Calculated properties

| formula | symmetry | system | functional | result | measured |
|---|---|---|---|---|---|
| C12H4Cl4S4 | P21/c | external pressure of 2 GPa | r2SCAN+D3(BJ) | atomic volume 13.1 Å³/atom | C12H4Cl4S4 (P21/c) at ambient pressure: volume 14.94 Å³/atom (123 K, diffraction) |
| Hf2ZrSn2Se10 | P-3m1 | - | PET-MAD-S 1.6+D3(BJ) (machine-learned potential) | C44 8.75 GPa; Poisson's ratio (Hill) 0.252 | - |
| Sn3Ge3S2Te4 | Pm | - | PBEsol | ΔE_f -0.20 eV per atom | - |
| VCrGaC | P-3m1 | - | PBEsol | density 6.866 g/cc; mean NN distance 2.132 Å; lattice parameter a 2.871 Å; unit-cell edge length c 12.52 Å; average nearest-neighbor distance at the 3-coordinate Cr site 1.954 Å | - |
| NiAgCu2In2 | P3m1 | - | PET-OMat-S (machine-learned potential) | compression modulus 101 GPa | - |
| 4H-SiC | - | [1-100], [11-20] shear strain component = +4.5% | BLYP | harmonic mean of the directional hole effective masses 0.690 m_e | unstrained SiC (4H, P63mc): hole mass 1 m_e (density-of-states) |
| Rb2ZnHgF6 | Fm-3m | - | r2SCAN | m_e* 0.46 m_e | - |
| Ru3Ni | P4/mmm | - | r2SCAN | atomic volume 12.9 Å³/atom | - |
| β-Co | - | collinear uudd ordering | TM | magnetization M 0.00 μB/atom | Co (close-packed cubic, Fm-3m): saturation moment per atom 1.7 μB |
| SbS2 | C2/m | started as C2 | r2SCAN+D3(BJ) | calculated bandgap 1.30 eV | - |
| ScTiNi4Al2 | P-6m2 | - | PBEsol | atomic volume 13.5 Å³/atom | - |
| Sr4Se3 | R-3m | - | rev-vdW-DF2 | ΔE_f -1.79 eV per atom | - |